rev-vdW-DF2 predicts that monoclinic Ge2BiSb3Se8 (space group Pm) has a formation energy of -0.27 eV per atom.
PET-OMAD-S (machine-learned potential) predicts that a neutral Cu vacancy in PtNiCuAl (space group Pmmm) (32-atom cell, from the pure elements) has a formation energy of 1.44 eV.
HISS predicts that hexagonal titanium digermanide (space group P6_222) has a volume of 15.4 Å³ per atom. Measurements on TiGe2 (Fddd) find a volume of 15.97 Å³/atom (diffraction).
PET-OMat-S (machine-learned potential) gives As on the N site in tetragonal La2PtN2 (space group I4/mmm) (site fraction 1/10) a substitution energy of 1.68 eV.
HSE predicts that La on the Ba site in hexagonal BaPtZn (space group P6_3/mmc) (site fraction 1/8) has a substitution energy of -0.40 eV.
HSE gives Pb on the Sn site in orthorhombic AuSnInSe3 (space group Cmcm) (site fraction 1/6) a computed widest gap near the Fermi level of 0.886 eV and a computed gap between filled and empty levels of 0.886 eV.
r²SCAN predicts that monoclinic Ag2Ga2STe3 (space group C2) has a computed widest gap near the Fermi level of 0.898 eV and a computed gap between filled and empty levels of 0.898 eV.
rev-vdW-DF2 gives the (100) surface of orthorhombic CdHg2STe2 (space group Imm2) (d_slab = 4.5 Å) (remark: doubtful: it includes the strain energy of another functional's geometry) a surface energy of 0.26 J/m².
r²SCAN predicts that the (010) surface of FeIr4Rh3 (space group C2/m) (5.4 Å film) has a mean distance to the nearest neighbour of 2.559 Å, a distance between the film's outermost nuclei of 3.942 Å and a shortest distance between two atoms of 2.522 Å.
r2SCAN+SOC predicts that a neutral missing Ir atom (site 3 of 3) in orthorhombic Ir5Rh3 (space group Cmmm) (supercell size: 32 atoms) has a density of states within about 0.4 eV of the Fermi level of 1.044 states/eV per atom.
SevenNet-0 (machine-learned potential) predicts that MgMn5Se6 (space group P-62m) has a formation energy of -0.49 eV per atom.
PET-OMAD-S (machine-learned potential) gives neutral B in an interstitial position in cubic Ti3Ir (space group Fm-3m) (in the iridium-rich limit, using a cell of 32 atoms) a formation energy of 0.48 eV.
rMS-RPBEl gives Ru on the Al site (site 2 of 2) in D022 vanadium trialuminide (space group I4/mmm) (site fraction 1/27) (remark: doubtful: it includes the strain energy of another functional's geometry) a substitution energy of 0.59 eV.
N12 predicts that a neutral missing O atom (4-fold site) in orthorhombic strontium carbonate (space group Imm2) (30-atom supercell, referenced to the pure elements) (remark: doubtful: it includes the strain energy of another functional's geometry) has a formation energy of 4.79 eV.
r²SCAN gives trigonal TiNb3C2P2 (space group P3m1) a density of states within about 0.4 eV of the Fermi level of 0.276 states/eV per atom.
r2SCAN+SOC predicts that a neutral missing C atom (site 2 of 6) in trigonal Hf2Ta3VC6 (space group P3m1) (48-atom supercell, referenced to the pure elements) has a formation energy of 1.36 eV.